Computed values

Within GW (G0W0@LDA), antifluorite K2Te is found to have a calculated direct band gap of 3.537 eV. orthorhombic SnTiO4 in No. 65 was studied in AM05, where its calculated direct band gap equals 1.514 eV. SnSi7 in P-43m was studied in PBEsol0, where its calculated direct band gap equals 1.317 eV. Within r2SCAN meta-GGA, SrPbZr2O6 in Pmm2 (on the lattice of BaPbZr2O6) is found to have a calculated direct band gap of 3.669 eV. monoclinic Al2GaP3 in No. 8 was studied in PBE+D3, where its calculated direct band gap equals 1.752 eV. Within HSE06 hybrid DFT, cubic SnK2Cl6 in No. 225 (at a pressure of 1 GPa) is found to have a calculated direct band gap of 3.642 eV. tetragonal Na3K2I5 in No. 139 was studied in r2SCAN meta-GGA, where its calculated direct band gap equals 4.305 eV. Within GW (G0W0@PBE), tetragonal Ti2SrBaO6 in No. 99 is found to have a calculated direct band gap of 3.832 eV. In experiments on Ti2SrBaO6 (alloy, Pm-3m), the smallest direct gap is 3.96 eV (film, optical transmittance). monoclinic Cd4SSe3 in No. 8 (+3% strain applied along the [010] axis) was studied in HSE06 hybrid DFT, where its calculated direct band gap equals 1.674 eV. Within DFT-LDA, tetragonal SnTiBa2O6 in No. 123 ((001)-plane biaxial strain: -0.75%) is found to have a calculated direct band gap of 3.004 eV. hexagonal LiI in No. 186 was studied in HSE06 hybrid DFT, where its calculated direct band gap equals 5.151 eV. Experiment gives LiI (P63mc) an optical gap of 6.12 eV (film, exciton spectrum). Within HSEsol, hexagonal MoWTe4 in No. 187 is found to have a calculated direct band gap of 1.294 eV. Within WC, InSc4N5 in I4/m is found to have a calculated direct band gap of 1.459 eV. h-BN was studied in rev-vdW-DF2, where its calculated direct band gap equals 3.527 eV. Measurements on BN (hexagonal (h-BN), P63/mmc) find a smallest direct gap of 6.4 eV (film, 300 K, photocurrent spectroscopy). Within GGA-PBE, Sc2GaN3 in P-3m1 is found to have a calculated direct band gap of 2.020 eV. orthorhombic SnZrSr2O6 in No. 38 was studied in rev-vdW-DF2, where its calculated direct band gap equals 3.032 eV.